Calculated properties

HISS gives Ti3Mo2 intermetallic (R-3m, rhombohedral) a wavenumber of the lowest-lying optical phonon at the Brillouin zone centre (negative if imaginary) of 137.4 cm⁻¹.
r²SCAN predicts that CaAl2Si2-type BaCd2As2 has a wavenumber of the lowest-lying optical phonon at the Brillouin zone centre (negative if imaginary) of 57.24 cm⁻¹ and a κ_ph(300 K) perpendicular to the c axis of 3.802 W/(m·K). Experimentally, it has a thermal conductivity of 2.83 W/(m K) (polycrystal, 295 K, laser flash).
r²SCAN gives ordered Mg0.5Hg0.25Zn0.25Te (Pmm2, orthorhombic) (under biaxial strain of +1.6% in the (100) plane) a wavenumber of the lowest-lying optical phonon at the Brillouin zone centre (negative if imaginary) of 27.49 cm⁻¹.
r²SCAN predicts that gallium nitride (under biaxial strain of +3% in the (10-10) plane) has a wavenumber of the lowest-lying optical phonon at the Brillouin zone centre (negative if imaginary) of 141.1 cm⁻¹, a mean clamped-ion dielectric constant of 5.680 and a mean long-wavelength refractive index of 2.383. Experiment gives unstrained GaN (hexagonal, P63mc) a refractive index of 2.4. Experiment gives unstrained GaN (wurtzite, P63mc) an electronic permittivity of 5.4.